Calculations on HgSb2 (space group P-3m1) with HSEsol yield a calculated band gap of 0.00 eV.
With LDA, we obtain for YAu5Al2 (space group I4/mmm) a calculated band gap of 0.00 eV.
With HSE06, we obtain for Co3Rh2PtNi2 (space group Cm) a calculated band gap of 0.00 eV.
Calculations on IrF4 (space group Fdd2) (at a pressure of 7.5 GPa) with HSE12s yield a calculated band gap of 2.17 eV.
Calculations on Ag2CdSnSe2Te2 (space group C2) with r²SCAN yield a calculated band gap of 0.18 eV.
Calculations on Sr4As2ClBr (space group P-1) with LDA yield a calculated band gap of 0.50 eV.
With r²SCAN, we obtain for Sc2SbSe (space group R-3m) (-2.4% (11-20) biaxial strain) a calculated band gap of 0.00 eV.
Calculations on ordered Mg0.5Zn1.5La (space group P4/mmm) (strained +1.5% in shear between [110] and [001]) with r2SCAN+SOC yield a calculated band gap of 0.00 eV.
In the lab, GaSe (P63mc) shows a band gap of 3.5 eV (film, 1 layer, 77 K, scanning tunnelling spectroscopy). With HSE06+D3(BJ), we obtain for delta-GaSe (space group P63mc) a calculated band gap of 1.87 eV.
Calculations on Nb2MnIn (space group P4/mmm) with HSE06 yield a calculated band gap of 0.00 eV.
Calculations on Na4SO5 (space group I4) with DSH yield a calculated band gap of 6.39 eV.
As measured, PbSe (phase not stated) has a band gap of 0.27 eV (300 K, at L point). With PBEsol, we obtain for PbSe (space group R3m) a calculated band gap of 1.24 eV.
Calculations on Sn2Si5C (space group I-4) (+1.2% biaxial strain in the (001) plane) with HSE06 yield a calculated band gap of 0.72 eV.
Calculations on Ta2RuPt (space group Cmmm) with PBEsol+DMFT yield a calculated band gap of 0.00 eV.
With LDA, we obtain for Cd4AsSe2I (space group C2) a calculated band gap of 0.22 eV.
Calculations on Ag2Cu2AlInGa2Se4Te4 (space group C2) (+2% biaxial strain in the (100) plane) with HSE06 yield a calculated band gap of 1.14 eV.
With HSE06, we obtain for KCdCrBr6 (space group P312) (-0.5% (0001) biaxial strain) a calculated band gap of 3.19 eV.
Calculations on C3F3BrN2S3 (space group P21/m) (in the C3H3BrN2S3 lattice) with rVV10 yield a calculated band gap of 1.30 eV.
Calculations on ordered W0.75Mo0.25O3 (space group I4mm) with GW (G0W0 from r2SCAN) yield a calculated band gap of 1.14 eV.
With HSE06, we obtain for Sb2CrO2S3 (space group I4/mmm) (AFM, alternating (110) planes) a calculated band gap of 0.00 eV.
Calculations on AuCu2GaS4 (space group I-42m) (-1% biaxial strain in the (001) plane) with HSE06 yield a calculated band gap of 0.00 eV.
Calculations on C2H8NO2P (space group P21/c) with HSE06+D3 yield a calculated band gap of 6.76 eV.
In the lab, unstrained ZrTiO4 (alloy, Pbcn) shows a band gap of 3.65 eV (diffuse reflectance at room temperature). Calculations on ZrTiO4 (space group Pmmm) (+2.4% uniaxial strain along [010]) with WC yield a calculated band gap of 1.90 eV.
Calculations on SbNS2F6 (space group C2/m) with HSE06+D3 yield a calculated band gap of 3.64 eV.